compound; symmetry; case; measured; functional; mean atomic volume [Å³ per atom]
Co4Ni3Cu; #10; -2% uniaxial strain along [010]; -; SevenNet-l3i5 (machine-learned potential); 11
RhCo; #166; -; -; MACE-MPA-0 (machine-learned potential); 13
C10H8Cl2F2N2Pt; #2; at 0.5 GPa; C10H8Cl2F2N2Pt (P-1) at ambient pressure: volume 11.95 Å³/atom (150 K, diffraction); rVV10; 11
CsSiN; #129; -; -; DFT-r2SCAN; 33
ordered Ge0.5Si0.5O2; #1; -; -; DFT-PBEsol; 19
CuRuAl12; #148; -; -; DFT-r2SCAN; 15
W4AlGeC2; P-6m2; -; -; PET-OMat-S (machine-learned potential); 14
NbWPtCu; Pmm2; at 4 GPa; -; DFT-PBEsol; 15
ScHfNO2; #24; +1% biaxial strain in the (001) plane; -; MACE-MPA-0 (machine-learned potential); 13
Ti4NiGaN2; P-6m2; -; -; PET-OMat-S (machine-learned potential); 13
Nb3MoRu2; #123; -; -; MACE-MPA-0 (machine-learned potential); 16
NaRa2ReO6; Fm-3m; -; -; DFT-HSE06; 15